First-principles data

- YAlSc8N10 in Cmmm: PET-OMat-S (machine-learned potential) enthalpy of formation -1.80 eV atom⁻¹
- marcasite FeTe2 in #58: AM05 (remark: doubtful: it includes the strain energy of another functional's geometry) enthalpy of formation -0.19 eV atom⁻¹; vs experimental value: formation enthalpy -17.2 kcal/mol (298 K)
- MoWS4 in #12: LDA (remark: doubtful: it includes the strain energy of another functional's geometry) enthalpy of formation -1.05 eV atom⁻¹
- SrHfZn3CdSb4 in #6: PBEsol enthalpy of formation -0.21 eV atom⁻¹
- Pt3S2Se4 in #8: LDA enthalpy of formation -0.45 eV atom⁻¹
- AuCuSn2 in #149: r²SCAN+D3(BJ) enthalpy of formation -0.05 eV atom⁻¹
- YTaO4 in #4: LAK (remark: doubtful: it includes the strain energy of another functional's geometry) enthalpy of formation -3.55 eV atom⁻¹; vs experimental value: YTaO4 (M' monoclinic, P2/c): formation enthalpy -2067 kJ/mol (powder, 298 K, oxide melt solution calorimetry with literature oxide enthalpies)
- ZrGeO4 in #88: MACE-MPA-0+D3(BJ) (machine-learned potential) enthalpy of formation -2.77 eV atom⁻¹
- LaYO3 in #164: LDA enthalpy of formation -3.77 eV atom⁻¹
- TaSnSe4 in P2/m: LDA (remark: doubtful: it includes the strain energy of another functional's geometry) enthalpy of formation -0.53 eV atom⁻¹
- In4AlAs5 in #8: PET-OMat-S (machine-learned potential) enthalpy of formation -0.28 eV atom⁻¹
- In3Ga2PAs4 in #44: PBE enthalpy of formation -0.26 eV atom⁻¹
- Sc8YGaN10 in #10: PET-MAD-S 1.6 (machine-learned potential) enthalpy of formation -1.96 eV atom⁻¹
- Ge3C2 in #8: r2SCAN (remark: doubtful: it includes the strain energy of another functional's geometry) enthalpy of formation 0.82 eV atom⁻¹
- HfTiSe4 in C2/m: PBE+D3(BJ) enthalpy of formation -1.21 eV atom⁻¹
- Si3GeC2O4 in #5: LDA (remark: doubtful: it includes the strain energy of another functional's geometry) enthalpy of formation -1.52 eV atom⁻¹
- Y4AlGaN6 in R3: PET-OMat-S+D3(BJ) (machine-learned potential) enthalpy of formation -1.36 eV atom⁻¹
- Sn3Ge5S3Se5 in Pm: r2SCAN (remark: doubtful: it includes the strain energy of another functional's geometry) enthalpy of formation -0.29 eV atom⁻¹
- ScAu2In in Fm-3m: PET-MAD-S 1.6 (machine-learned potential) enthalpy of formation -0.68 eV atom⁻¹
- Hf2Zr4TiNbO16 in #44: WC (remark: doubtful: it includes the strain energy of another functional's geometry) enthalpy of formation -3.39 eV atom⁻¹
- pyrochlore La2Hf2O7 in #227: PBE enthalpy of formation -3.58 eV atom⁻¹
- Ga2TeSe in #186: optB88-vdW (remark: doubtful: it includes the strain energy of another functional's geometry) enthalpy of formation -0.43 eV atom⁻¹
- HfSn2SSe5 in #8: rev-vdW-DF2 (remark: doubtful: it includes the strain energy of another functional's geometry) enthalpy of formation -0.62 eV atom⁻¹
- C16 Al2Cu: PET-OMat-S (machine-learned potential) enthalpy of formation -0.14 eV atom⁻¹; vs experimental value: formation enthalpy -9.75 kcal/mol (298 K)
- In2Ga2AlSb5 in #8: MACE-MPA-0 (machine-learned potential) enthalpy of formation -0.14 eV atom⁻¹
- Ga4Te2SeS in Cm: r²SCAN+D3(BJ) enthalpy of formation -0.56 eV atom⁻¹
- Zr2Mo3WN6 in #8: r2SCAN enthalpy of formation -0.85 eV atom⁻¹
- Ca3AgAu2PSb2 in #6: AM05 (remark: doubtful: it includes the strain energy of another functional's geometry) enthalpy of formation -0.75 eV atom⁻¹
- Fe6Co5Ni in #47: PBEsol enthalpy of formation 0.00 eV atom⁻¹
- Sc3In2N5 in I4/mmm: PBEsol (remark: doubtful: it includes the strain energy of another functional's geometry) enthalpy of formation -1.34 eV atom⁻¹
- InGaAl3Sb5 in #8: rev-vdW-DF2 enthalpy of formation -0.16 eV atom⁻¹
- alpha-SnO in P4/nmm: PBE+D3 (remark: doubtful: it includes the strain energy of another functional's geometry) enthalpy of formation -1.21 eV atom⁻¹; vs experimental value: formation enthalpy -280.7 kJ/mol, or -1.455 eV/atom (298 K)